Simulation summary

According to vdW-DF2, low-temperature argyrodite Ag8SnSe6 (remark: it relaxed far from the starting structure) has a lattice constant a of 8.339 Å, a lattice constant b of 8.237 Å and a lattice constant c of 11.857 Å. Measurements on Ag8SnSe6 (Pmn21) find a = 7.917, b = 7.822, c = 11.045 Å (diffraction, on the paper's own axes). According to SCAN, rock-salt YS in Fm-3m has a lattice constant a of 5.524 Å. Experimentally, it has a = 5.493 Å (NaCl type, 298 K). According to MS2, zircon-type yttrium chromate(V) has a lattice constant a of 7.133 Å and a lattice constant c of 6.226 Å. Experimentally, it has a = 7.089, c = 6.281 Å (zircon, 300 K, powder XRD). At the HSEsol level, La3Si2 in P4/mbm shows a lattice constant a of 7.878 Å and a lattice constant c of 4.416 Å. When it is measured, a = 7.87, c = 4.5 Å.